1. MnGa2Al6 (P-62c): PBEsol+DMFT largest lasting moment of a d shell in the paramagnet 0.592 μB, largest instantaneous moment of a d shell 2.062 μB, mass enhancement of the quasiparticles 1.564
2. Zr2NbFe2 (Immm): r2SCAN meta-GGA formation energy 0.06 eV/atom
3. C$_7$H$_5$P (No. 7): HISS+SOC (remark: doubtful) hole mass (harmonic mean over directions) 2.263 m_e
4. NbVIr$_{10}$ (No. 12): PET-MAD-S 1.6 (machine-learned potential) bulk modulus 277 GPa
5. B2 CoFe: DFT-LDA volume 10.6 Å³/atom; vs measured: volume 11.66 Å³/atom (diffraction)
6. Na$_2$O (No. 227), -1% equibiaxial strain in (111): PET-OMAD-S+D3(BJ) (machine-learned potential) energy relative to the unstrained cell 0.605 meV/atom, mean in-plane stress, positive in tension -0.234 GPa
7. SiP (No. 166): DFT-LDA volume 19.4 Å³/atom; vs measured: SiP (Cmc21): volume 20.64 Å³/atom (293 K, diffraction)
8. high-pressure clinoenstatite (MgSiO$_3$) (No. 15), -1% equibiaxial strain in (100): DFT (PBEsol) onset of strong absorption (10 per μm) 6.354 eV, reflectance at 589 nm 7.526 %, refractive index at 589 nm 1.756, extinction coefficient at 589 nm 0.000, refractive index at 193 nm 2.027, extinction coefficient at 193 nm 0.156; vs measured: unstrained MgSiO3 (clinoenstatite, P21/c): refractive index 1.66 (at 589 nm)
9. Pt2NiAgAl6 (P3m1): vdW-DF2 density of states within about 0.2 eV of the Fermi level 0.195 states/eV per atom
10. SnNi$_4$S$_4$ (No. 121): r2SCAN+rVV10 density of states within about 0.2 eV of the Fermi level 0.696 states/eV per atom
11. K$_2$Cu (No. 191): LAK volume 37.5 Å³/atom
12. Cr$_2$ZnC (No. 166): r2SCAN meta-GGA density of states within about 0.2 eV of the Fermi level 0.882 states/eV per atom, mean Fermi velocity 2.697 10⁵ m/s
13. CdS (P3m1): DFT (PBEsol) mean electron effective mass 0.11 m_e; vs measured: CdS (wurtzite, P63mc): electron mass 0.21 m_e (300 K)
14. Cr$_2$TaMoC$_4$ (No. 25), -1.5% uniaxial strain parallel to [010]: MACE-MPA-0 (machine-learned potential) energy relative to the unstrained cell 3.345 meV/atom, uniaxial stress, positive in tension -7.360 GPa
15. CHI$_3$ (No. 173), pressure: 3 GPa: TASK mean electron effective mass 0.72 m_e
16. Ga$_4$BPAs$_4$ (No. 44): GW (G0W0@r2SCAN) theoretical smallest direct gap 0.929 eV